compound; space group; method; result; measured
BaMn₂N₂; P3̄m1; r2SCAN+rVV10; atomic volume 14.5 Å³/atom; -
CrMg₂MnTe₄; I4̄2m; PBE; magnetic moment per atom 0.00 μ_B/atom; -
NaNbN2; R-3m; derived from the RPA on formation and cohesion (on PBEsol's orbitals); E_form(RPA) normalised by the number of N atoms -1.64 eV; -
Pt₂ScY; P4/mmm; r2SCAN; "crystal density 11.23 g cm⁻³; ΔE vs. competing phases 57 meV per atom; cohesive energy per atom 6.15 eV/atom; DOS at EF 0.52 per eV per atom"; -
cesium fluoborate (CsBF₄); I4₁/amd; HSE06; calculated bandgap energy 10.38 eV; -
magnesium molybdate (MgMoO₄); F4̄3m; PBE; "crystal density 1.92 g cm⁻³; cohesive energy per atom 5.71 eV/atom"; -
ScFe6Co6; C2/m; r2SCAN; atomic volume 12.0 Å³/atom; -
AsCo₂CsTe; I4mm; r2SCAN; magnetic moment per atom 0.00 μ_B/atom; -
HK₂NbO₄; Cm; r2SCAN; atomic volume 13.5 Å³/atom; -
dimagnesium cobalt pentahydride (Mg₂CoH₅); I4/mmm; r2SCAN; "crystal density 2.96 g cm⁻³; ΔE vs. competing phases 42 meV per atom; cohesive energy per atom 2.74 eV/atom; DOS at EF 0.07 per eV per atom"; Mg2CoH5 (P4/nmm): density 2.882 g/cm³
vanadium(II) iodide (VI₂); Pbcn; r2SCAN+U+rVV10; "largest atomic magnetic moment 2.70 μ_B; μ0M 0.37 T; E(lowest non-FM order) − E(FM) 5 meV per magnetic atom"; -
Ba₂N₂Pa; P3̄m1; vdW-DF-cx; atomic volume 23.8 Å³/atom; -
CdF₆Pb₂; P6̄2m; DD-RSH-CAM with spin-orbit coupling; calculated difference between the lowest direct and fundamental band gaps (E_dir − Eg) in DD-RSH-CAM 0.18 eV; -
Na₃O₄Ru; P2/c; r2SCAN; atomic volume 11.6 Å³/atom; -
Mg₂O₇STe; P1; r2SCAN; "crystal density 3.43 g cm⁻³; cohesive energy per atom 4.55 eV/atom"; -
FeLiO₄Tc; Imma; HSE06; magnetic moment per atom 1.14 μ_B/atom; -
F₆HgTl₂Zn; R3̄; r2SCAN; atomic volume 15.9 Å³/atom; -
KSe₂Zr; R3̄m; HSE06; calculated bandgap energy 0.00 eV; -
Fe2SeS3; Pmn21; r2SCAN+rVV10; magnetic moment per atom 0.00 μ_B/atom; -
xenotime-type scandium orthoarsenate; -; r2SCAN+D4; atomic volume 11.4 Å³/atom; -
MoO₆Ra₂Sr; R3̄; r2SCAN; magnetic moment per atom 0.00 μ_B/atom; -
Co₂Cr₇In₂S₁₆; R3m; HSE06; crystal density 3.95 g cm⁻³; -
OSe₂SnTh; P4/nmm; r2SCAN+rVV10; "crystal density 7.81 g cm⁻³; cohesive energy per atom 5.71 eV/atom"; -
NaMnF4; C2/c; HSE06; atomic volume 13.7 Å³/atom; NaMnF4 (P21/c): volume 12.81 Å³/atom (diffraction)